First-principles data

chalcostibite CuSbS₂ in Pnma, -1.6% biaxial strain in the (001) plane | hybrid DFT (HSE06) (remark: without LO-TO splitting) | highest Γ-point phonon frequency 356 cm⁻¹ [expt.: CuSbS2 (orthorhombic chalcostibite, Pnma): highest zone-centre phonon = 332 cm⁻¹ (film, Raman spectroscopy)]
MgPtPd₂ in P4/mmm | DFT (r2SCAN) (remark: without LO-TO splitting) | highest Γ-point phonon frequency 259 cm⁻¹
Ca₃AlO₄F in I4/mcm | DFT-PBEsol (remark: without LO-TO splitting) | highest Γ-point phonon frequency 777 cm⁻¹
ZrVGa in P4/nmm | hybrid DFT (HSE06) (remark: without LO-TO splitting) | highest Γ-point phonon frequency 272 cm⁻¹